{"compound": "Ti3AsTe3", "space_group": "#176", "method": "r2SCAN+rVV10", "V/N [Å³ per atom]": 24.9}
{"compound": "NdFe4P12", "space_group": "#204", "method": "DFT-r2SCAN", "V/N [Å³ per atom]": 13.9, "experiment": "volume 14.00 Å³/atom (diffraction)"}
{"compound": "BaRuIrGe2", "space_group": "#119", "method": "DFT-r2SCAN", "V/N [Å³ per atom]": 21.0}
{"compound": "SrRh2Al3", "space_group": "Cmcm", "method": "DFT-r2SCAN", "V/N [Å³ per atom]": 18.9}
{"compound": "Hf2TiNi2", "space_group": "#127", "method": "DFT-r2SCAN", "V/N [Å³ per atom]": 16.3}
{"compound": "Rb3TeF7", "space_group": "#127", "method": "DFT-r2SCAN", "V/N [Å³ per atom]": 19.4}
{"compound": "Ra2YRuO6", "space_group": "#225", "method": "DFT-r2SCAN", "V/N [Å³ per atom]": 15.0}
{"compound": "Ca3Cu9Al2", "space_group": "#71", "method": "DFT-r2SCAN", "V/N [Å³ per atom]": 17.1}
{"compound": "ScMgPd6", "space_group": "P4/mmm", "method": "DFT-r2SCAN", "V/N [Å³ per atom]": 15.5}
{"compound": "ordered AgGa0.75Al0.25", "space_group": "#12", "method": "DFT-r2SCAN", "V/N [Å³ per atom]": 16.9}
{"compound": "HoYO2Te", "space_group": "#11", "method": "DFT-r2SCAN", "V/N [Å³ per atom]": 20.1}
{"compound": "Fr2LiAl3F12", "space_group": "R-3m", "method": "DFT-r2SCAN", "V/N [Å³ per atom]": 13.9}
{"compound": "Rb2NiSb2", "space_group": "#63", "method": "r2SCAN+rVV10", "V/N [Å³ per atom]": 33.2}
{"compound": "FeOF", "space_group": "Pmc21", "method": "r2SCAN+U", "V/N [Å³ per atom]": 11.0}
{"compound": "Li3Y2ScS6", "space_group": "C2/m", "method": "DFT-r2SCAN", "V/N [Å³ per atom]": 19.6}
{"compound": "CaVF5", "space_group": "#14", "method": "r2SCAN+U", "V/N [Å³ per atom]": 14.2}